First-principles data

Task: estimate the revPBE result for Pt [Im-3m].
Answer: DOS at E_F 0.990 states/eV per atom and mean Fermi speed 6.827 10⁵ m/s

Q: What does DFT (PBE) give for TaSiC2 [P63mc]?
A: The DOS at E_F is 0.351 states/eV per atom.

Task: estimate the DFT (PBEsol) result for PdPtGe2 [Pmc21].
Answer: DOS at E_F 0.289 states/eV per atom and ΔE (vs. P4mm phase) -67.23 meV atom⁻¹

Q: What does WC give for fcc Ni?
A: The DOS at E_F is 1.617 states/eV per atom, the mean Fermi speed is 3.031 10⁵ m/s, the spin polarisation near the Fermi level is -79.11 %, the elastic constant C11 is 279.8 GPa, the elastic constant C12 is 170.8 GPa and the highest spin magnetic moment among all atomic sites is 0.664 μB.
Measurements on Ni (Fm-3m) find a C11 of 244 GPa (single crystal, 298 K), a C12 of 154.9 GPa (single crystal, 300 K) and an ordered moment of 0.6 μB (for Ni, reduced to saturation at 0 K).